Simulation summary

Formula, Space group, System, Theory, Remark, Calculated band gap [eV], experiment
Pd2Yb, Fd-3m, -, HSE06, 4f levels left out, 0.00, -
Mo2P3, Amm2, -, PBEsol+DMFT, -, 0.00, -
SbP, R3m, -, r2SCAN+D3(BJ), -, 0.00, -
Sn2SrBa3Te6, P1, -, PBEsol, -, 1.53, -
V5MnRu4, P4/mmm, "(101) surface, 11.5 Å film", PBEsol, -, 0.00, -
GaIn6P3Sb4, Cm, -, BEEF-vdW, -, 0.00, -
Ga4In6As3P3Sb4, C222, -, HSE06, -, 0.46, -
GaInN2, -, "(100)-oriented film, approximately 8 Å in thickness, {11-20}-oriented in the parent hexagonal frame, scandium in place of the outermost indium", HSE06, -, 2.34, -
LaI3 (lanthanum iodide), Cmcm, "two-dimensional crystal, 1L nanosheet", HSE06+D3(BJ), -, 3.06, bulk LaI3 (Cmcm): band gap = 3.3 eV
Sb5Se8(001) slab, F-43m, 17.5 Å thick, r2SCAN, -, 0.00, -
beta-vanadium pentoxide, -, -, HSE06+D3, -, 2.99, "V2O5 (layered bulk V2O5, Pmmn): optical gap = 2.35 eV (optical measurement from earlier literature)"
rock-salt LaN, Fm-3m, -, LAK, -, 0.38, -